First-principles data

Calculations on LiAg2VO4 [P-42c] with r²SCAN+rVV10 yield a calculated least direct gap of 1.39 eV. Calculations on Ca3TeO6 [R3] with HSE06 yield a calculated least direct gap of 5.56 eV. With HSE06, we obtain for CsRbAu2Cl6 [I-4m2] a calculated least direct gap of 0.98 eV. Calculations on BaCu2ThTe4 [C2/m] with HSEsol yield a calculated least direct gap of 1.62 eV, a density of 6.34 g/cm³ and an energy above competing phases of 46 meV/atom. Calculations on RbInSe2 [I4/mcm] with HSE06 yield a calculated least direct gap of 2.72 eV. Calculations on MnFeSe2 [I-42d] with r2SCAN yield a calculated least direct gap of 0.55 eV. With HSE06, we obtain for Cs6AuO2I [P-6m2] a calculated least direct gap of 2.64 eV. With HSE06, we obtain for NaAgZn2F6 [Fm-3m] a calculated least direct gap of 4.45 eV. Calculations on CuNiO2 [C2/m] with HSE06 yield a calculated least direct gap of 3.69 eV and a density of 6.66 g/cm³. Calculations on TcF4 [I-42m] with HSE06 yield a calculated least direct gap of 4.03 eV. With PBE, we obtain for Se [P-3m1] a calculated least direct gap of 0.73 eV. Experimentally, Se (P3221) has a smallest direct gap of 1.95 eV (at an unstated temperature). With HSE06, we obtain for RbTl3PbTe3 [C2/m] a calculated least direct gap of 1.04 eV. With r2SCAN, we obtain for Y2Hf2O7 [Ama2] a calculated least direct gap of 4.51 eV. With HSE06, we obtain for Cs2HgSe2 [Pbam] a calculated least direct gap of 2.88 eV. In experiments on Cs2HgSe2 (Pbam), the band gap is 2.9 eV (powder, diffuse reflectance). Calculations on Cs3CoO4 [I-42m] with r²SCAN+U yield a calculated least direct gap of 1.26 eV. With r²SCAN+rVV10, we obtain for Cs3AuPb2Ge2 [Pmmn] a calculated least direct gap of 0.91 eV.